Calculated properties

Task: estimate the r2SCAN result for BaVAsO6 (space group #149).
Answer: bulk modulus B 111 GPa

Task: estimate the r²SCAN + spin-orbit coupling result for Fe3Co3Si2 (space group #47).
Answer: anisotropy constant K 0.16 MJ/m³, MCA energy 0.014 meV per magnetic atom, anisotropy field 0.27 T, κ (magnetic hardness) 0.30, upper bound on (BH)_max 259 kJ/m³ and spin-only magnetisation 1.47 T
Measurements on Fe1.5Co1.5Si (alloy, Fm-3m) find a saturation moment per atom of 1.405 μB (1.8 K, SQUID magnetometry).